First-principles data

We ran HSEsol on trigonal In2Au2MgSr in P-3m1, No. 164 (remark: without LO-TO splitting) and found that its highest phonon wavenumber at q = 0 (without LO–TO splitting) is 195 1/cm.
We ran r²SCAN on LiNbO3-type TiMgO3 in R3c, No. 161 (uniaxial strain ∥ [11-20]: +2%) and found that its lattice constant a is 5.071 Å, its lattice parameter c is 13.68 Å, its ρ is 3.881 g cm⁻³, its average nearest-neighbor distance is 1.890 Å, its shortest Mg–neighbor distance in the first coordination shell is 2.047 Å and its d_max from Mg to its first coordination shell is 2.166 Å. In experiments on TiMgO3 (LiNbO3-type, R3c), a = 5.077, c = 13.716 Å (quenched from 21 GPa and 1600 °C, measured at ambient pressure, powder X-ray diffraction). In experiments on unstrained TiMgO3 (hexagonal, R-3), the density is 3.91 g/cm³.
When NbIrPb in F-43m is calculated with LDA, the bulk elastic modulus is 185 GPa.
When tetragonal Ni2B in I4/mcm, No. 140 (uniaxial strain ∥ [001]: -2.4%) is calculated with HISS, the cell volume per atom is 8 Å³ per atom. Experimentally, unstrained Ni2B (I4/mcm) has a volume of 8.82 Å³/atom (diffraction).
When TiRh4Zn2Ge in P4/mmm is calculated with PET-OMat-S (machine-learned potential), the lowest q = 0 optical phonon frequency ν_opt (minus sign if imaginary) is 115.3 1/cm.
When tetragonal Li5PS in P4/mmm, No. 123 (uniaxial strain ∥ [001]: +0.8%) is calculated with rev-vdW-DF2, the cell volume per atom is 14 Å³ per atom.
When orthorhombic MgAuCsTe2 in Cmme, No. 67 is calculated with HSE06, the ρ is 5.473 g cm⁻³, the average nearest-neighbor distance is 2.921 Å, the lattice constant a is 6.994 Å, the b-axis lattice constant is 15.45 Å, the lattice parameter c is 6.843 Å and the average distance from the Mg site to its 4 nearest neighbors is 2.831 Å.
When hexagonal GaPtSr in P63/mmc, No. 194 is calculated with vdW-DF2, the E_form is -1.0 eV per atom.
We ran r²SCAN on monoclinic GaInCdSe2Te2 in C2, No. 5 (uniaxial strain ∥ [001]: -1.2%) and found that its d_max from In to its first coordination shell is 2.798 Å and its average transverse strain is 0.417 %.
We ran r²SCAN on rhombohedral Ta2SiC in R-3m, No. 166 (using the Ta2GaC cell parameters) and found that its ρ_0λ within the basal plane is 7.899 10⁻¹⁶ Ω m² and its out-of-plane (c-axis) ρλ product is 6.946 10⁻¹⁶ Ω m².
When CaLu2SnO6 in R3 is calculated with WC (remark: doubtful: it includes the strain energy of another functional's geometry), the E_form is -2.9 eV per atom.
We ran r²SCAN on rhombohedral CdBaO2 in R-3m, No. 166 and found that its cell volume per atom is 17 Å³ per atom. When CdBaO2 (Pnma) is measured, the volume is 16.86 Å³/atom (diffraction).
When tetragonal NbRb2SeCl5 in I4mm, No. 107 (at 6 GPa) is calculated with PBEsol+DMFT, the largest persistent d-electron local moment in the paramagnet is 0.074 μB and the maximum equal-time d-shell moment is 1.573 μB.
We ran CHGNet 0.3.0 (machine-learned potential) on In4P2AsSb in P3m1 (at 4 GPa) (remark: doubtful: it relaxed to a cell whose proportions differ from the given one's by over 8%) and found that its cell volume per atom is 27 Å³ per atom.
When trigonal ordered Sr0.5Ca0.5AuGa in P-3m1, No. 164 (uniaxial strain ∥ [1-100]: +0.75%) is calculated with r²SCAN, the lattice constant a is 4.597 Å, the lattice parameter c is 7.651 Å, the ρ is 7.879 g cm⁻³, the average nearest-neighbor distance is 2.850 Å, the shortest Au–neighbor distance in the first coordination shell is 2.642 Å and the d_max from Au to its first coordination shell is 2.659 Å.
We ran SevenNet-0 (machine-learned potential) on orthorhombic CaB2O4 in Cccm, No. 66 and found that its lowest q = 0 optical phonon frequency ν_opt (minus sign if imaginary) is 112.8 1/cm.